Computed values

r²SCAN run on NiGaGe (space group P4/nmm, #129) finished: atomic volume = 14.5 Å³ per atom
GGA-PBEsol run on CuInGeTe₃Se (space group P1, #1) finished: atomic volume = 28.4 Å³ per atom
HSE06+D3(BJ) run on orthorhombic Bi₂S₃, ε = -2.4% along [001], all other strain components zero finished: calculated energy gap = 1.74 eV; vs measured: unstrained Bi2S3 (orthorhombic, Pnma): band gap 1.3 eV
rVV10 run on NbSn₂PtS₈ (space group P2/m, #10) finished: frequency of the lowest Γ-point optical mode (negative values denote imaginary frequencies) = -70.23 cm^-1
optPBE-vdW run on Hg₃ZnSe₂Te₂ (space group R3m, #160) finished: E_f = -0.18 eV/atom
GGA-PBEsol run on ZnAg₆Al (space group P6̄m2, #187) finished: bulk modulus B = 119 GPa
GGA-PBEsol run on BaBi2ZrO6 (space group R-3) (remark: without LO-TO splitting) finished: highest Γ-point phonon frequency = 625 cm^-1
mBEEF run on Co₄HfTaSi₄ (space group Cmmm, #65) finished: calculated energy gap = 0.00 eV
DFT-LDA run on VPd₂Ag (space group P4/mmm, #123) finished: elastic stiffness c13 = 158.0 GPa, elastic stiffness c33 = 267.4 GPa, elastic stiffness c44 = 88.48 GPa, Voigt-Reuss-Hill Poisson ratio ν_VRH = 0.338, polycrystalline longitudinal elastic wave velocity vl = 5.190 km/s, vt (polycrystal) = 2.568 km/s
SevenNet-l3i5+D3(BJ) (machine-learned potential) run on Ba₂YO₃F (space group P4/nmm, #129) finished: bulk modulus B = 76 GPa
PET-OMat-S (machine-learned potential) run on V₄GaSnC₂ (space group P6̄m2, #187) finished: elastic stiffness c44 = 108.7 GPa, Voigt-Reuss-Hill Poisson ratio ν_VRH = 0.229, polycrystalline longitudinal elastic wave velocity vl = 6.523 km/s, vt (polycrystal) = 3.868 km/s, θD^el = 545.3 K
HSEsol run on Ti₂HgIBr₃ (space group Cm, #8) finished: calculated energy gap = 0.58 eV